[HSE06] In3N2P (space group Cmc2_1): DOS within ~0.4 eV of EF = 0.041 states/eV per atom
[N12] Co3Fe3Ga2 (space group Pmmm), neutral Co antisite on the Ga site, 32-atom cell: DOS within ~0.4 eV of EF = 0.855 states/eV per atom, spin polarisation of the electronic states near the Fermi level = -37.28 %, total spin magnetic moment of the cell = 42.99 μ_B, highest spin moment of any atom = 2.598 μ_B
[HSE06] L10 AuCu, Mn incorporated on the Cu sublattice, 1 in 16: DOS within ~0.4 eV of EF = 0.247 states/eV per atom, spin polarisation of the electronic states near the Fermi level = -5.61 %, total spin magnetic moment of the cell = 4.584 μ_B, highest spin moment of any atom = 4.504 μ_B
[AM05] γ′-Ni3Al (space group Pm-3m): DOS within ~0.4 eV of EF = 1.010 states/eV per atom, spin polarisation of the electronic states near the Fermi level = -22.49 %, highest spin moment of any atom = 0.225 μ_B; vs lab value: ordered moment = 0.075 μB (cubic Cu3Au type (L1_2), for Ni, magnetisation)
[r²SCAN] InPd12Zr3 (space group P4/mmm), neutral vacant Zr site (site 2 of 2), 32-atom cell: DOS within ~0.4 eV of EF = 0.512 states/eV per atom
[HSE06] Ag3Ba2MgSn4 (space group C222), Al incorporated on the Sn sublattice (site 1 of 3), 1 in 12: DOS within ~0.4 eV of EF = 0.362 states/eV per atom
[r²SCAN] Si2Ti2V (space group P4/mbm), Ge incorporated on the Si sublattice, 1 in 12: DOS within ~0.4 eV of EF = 0.569 states/eV per atom
[PBEsol] HfIrNb2O8 (space group Cmmm), neutral native O interstitial, 24-atom cell: DOS within ~0.4 eV of EF = 0.141 states/eV per atom
[WC] Fe2GeO5 (space group Cmcm): DOS within ~0.4 eV of EF = 0.495 states/eV per atom, spin polarisation of the electronic states near the Fermi level = -10.70 %, highest spin moment of any atom = 3.785 μ_B
[PBEsol] Ni9Sb2Ta (space group P4/mmm), Ti incorporated on the Ta sublattice, 1 in 4: DOS within ~0.4 eV of EF = 0.644 states/eV per atom
[r²SCAN] Zr7Te (space group Fm-3m): DOS within ~0.4 eV of EF = 1.125 states/eV per atom
[r²SCAN] full-Heusler AlCo2Fe, Cu incorporated on the Al sublattice, 1 in 8: DOS within ~0.4 eV of EF = 0.391 states/eV per atom, spin polarisation of the electronic states near the Fermi level = -13.80 %, total spin magnetic moment of the cell = 42.09 μ_B, highest spin moment of any atom = 2.910 μ_B
[SG4] Ba4Nb3O10 (space group I4/mmm): DOS within ~0.4 eV of EF = 0.270 states/eV per atom
[optB88-vdW] Pd2SSeTe2, Cl incorporated on the Se sublattice in a sheet, 1 in 4: DOS within ~0.4 eV of EF = 0.452 states/eV per atom
[r²SCAN-L] O4PdPtRb2 (space group Pm), neutral vacant Pt site, 32-atom cell (remark: doubtful: the average over energy may be far from the value at the Fermi level itself, and can even change the other way): DOS within ~0.4 eV of EF = 0.764 states/eV per atom
[r²SCAN] In6Pd (space group P4/mmm), neutral vacant In site (site 2 of 3), 28-atom cell: DOS within ~0.4 eV of EF = 0.451 states/eV per atom